Calculations on ordered W$_{0.5}$Mo$_{0.5}$N in P$\bar{3}$m1 (+2.4% isotropic strain within the (10$\bar{1}$0) plane) with GGA-PBE yield a lattice constant c of 5.890 Å, a density of 12.18 g/cm³, a mean distance to the nearest neighbour of 2.207 Å, a shortest distance from Mo to its first shell of neighbours of 2.214 Å, a longest distance from Mo to its first shell of neighbours of 2.229 Å and a strain normal to the (10-10) plane of -1.564 %.
Calculations on sellaite (MgF$_2$) (+1% isotropic strain within the (001) plane) with GGA-PBE yield a theoretical smallest direct gap of 6.779 eV. In experiments on unstrained MgF2 (P42/mnm), the optical gap is 11.8 eV (single crystal, approximate one-photon absorption edge).
With PET-MAD-S 1.6+D3(BJ) (machine-learned potential), we obtain for ordered In$_{0.25}$Ga$_{0.75}$Te in P3m1 (remark: without LO-TO splitting) a top optical phonon of 292 cm-1.
Calculations on Ga$_3$SbAs$_2$ in P3m1 with LDA yield a lowest optical phonon at the zone centre (negative if imaginary) of 44.90 cm⁻¹.
Calculations on CdSnO$_3$ in C2/m (-0.8% isotropic strain within the (100) plane) with GGA-PBEsol yield a volume of 14 Å³/atom.
With PET-OMAD-S (machine-learned potential), we obtain for Ga3Al2P2Sb3 in R3m an elastic constant C44 of 26.73 GPa.
With MACE-MPA-0+D3(BJ) (machine-learned potential), we obtain for ordered Ge$_{0.875}$Si$_{0.125}$ in P3m1 a volume of 22 Å³/atom.
With SevenNet-0 (machine-learned potential), we obtain for La$_2$YLuO$_6$ in Pm a volume of 15 Å³/atom.
With r2SCAN+D3(BJ), we obtain for ordered Mg$_{0.5}$Zn$_{0.5}$O in P3m1 a theoretical smallest direct gap of 2.225 eV. In the lab, Mg0.5Zn0.5O (alloy, P63mc) shows a band gap of 4.5 eV (film).
With GGA-PBEsol, we obtain for ordered FeAs$_{0.5}$Sb$_{0.5}$ in Amm2 (under biaxial strain of +3% in the (001) plane, other dimensions fixed) a density of states within about 0.4 eV of the Fermi level of 1.055 states/eV per atom, a spin polarisation near the Fermi level of -40.33 %, a largest spin moment on one atom of 1.586 μB, an energy relative to the unstrained cell of 25.59 meV/atom and a mean in-plane stress, positive in tension of 8.255 GPa.
Calculations on ordered W$_{0.5}$Mo$_{0.5}$Se$_2$ in P$\bar{6}$m2 (+1.2% isotropic strain within the (0001) plane) with GFN1-xTB (tight binding) yield a hole mass (harmonic mean over directions) of 0.625 m_e, an energy relative to the unstrained cell of 3.019 meV/atom and a mean in-plane stress, positive in tension of 2.031 GPa.
Calculations on K$_2$Be$_2$AsP in P$\bar{6}$m2 with GGA-PBE yield a volume of 22 Å³/atom.
With revPBE, we obtain for Zr2Ta3 in R-3m a density of states within about 0.2 eV of the Fermi level of 1.629 states/eV per atom.
Calculations on ZnCdW2O8 in P2 (+1.6% uniaxial strain along [100]) with r²SCAN yield a lattice constant a of 4.933 Å, a lattice constant b of 5.819 Å, a lattice constant c of 4.993 Å, a density of 7.804 g/cm³, a mean distance to the nearest neighbour of 1.894 Å and a shortest distance from W to its first shell of neighbours of 1.793 Å.
With r²SCAN, we obtain for AsI$_3$ in R$\bar{3}$ a hole mass (harmonic mean over directions) of 1.317 m_e.
With GGA-PBE, we obtain for Li$_2$NiAlO$_4$ in C2/m (-1.5% isotropic strain within the (001) plane) a density of states within about 0.2 eV of the Fermi level of 0.288 states/eV per atom, a spin polarisation near the Fermi level of 100 % and a largest spin moment on one atom of 0.776 μB.
With GGA-PBE, we obtain for HfWVC$_3$ in P$\bar{3}$m1 (under 15 GPa pressure) (remark: without LO-TO splitting) a top optical phonon of 730 cm-1.
Calculations on ordered Ta$_{1.5}$Nb$_{1.5}$Sn in Pmm2 with LDA yield a density of states within about 0.2 eV of the Fermi level of 1.184 states/eV per atom.
With GGA-PBE, we obtain for ordered In$_{0.25}$Ga$_{0.75}$N in Cm (-0.5% isotropic strain within the (100) plane) a longest distance from Ga to its first shell of neighbours of 2.034 Å and a strain normal to the (100) plane of 0.260 %.
Calculations on A15 V$_3$Si (-1% isotropic strain within the (001) plane) with r²SCAN yield a density of states within about 0.2 eV of the Fermi level of 1.319 states/eV per atom.
Calculations on BiOF in R-3m (-2.4% biaxial strain in the (0001) plane) with HSE06@PBE yield a theoretical band gap of 4.1 eV. In experiments on unstrained BiOF (P4/nmm), the band gap is 3.4 eV.
Calculations on B1 BaS (+1.5% isotropic strain within the (001) plane) with GGA-PBEsol yield a hole mass (harmonic mean over directions) of 0.528 m_e, an energy relative to the unstrained cell of 4.794 meV/atom and a mean in-plane stress, positive in tension of 1.570 GPa.
Calculations on Pb$_3$ZrSn$_2$O$_9$ in P$\bar{3}$m1 with SevenNet-0 (machine-learned potential) yield an energy of formation of -1.8 eV/atom.
With GGA-PBE, we obtain for ordered NiGe$_{0.5}$Si$_{0.5}$ in Pmc2$_1$ a density of states within about 0.2 eV of the Fermi level of 0.283 states/eV per atom.